We ran r2SCAN on hexagonal Sc5Rh3 in P63/mcm and found that its volume is 18.8 A^3/atom.

When Sc2AsS in I41/amd is calculated with r2SCAN, the volume is 19.2 A^3/atom.

In the lab, Na2Ba (P63/mmc) shows a volume of 47.33 Å³/atom (diffraction). When C14 Laves phase Na2Ba is calculated with r2SCAN, the volume is 47.1 A^3/atom.

We ran r2SCAN on tetragonal AgCuZnSnTe4 in I-4 and found that its volume is 30.4 A^3/atom.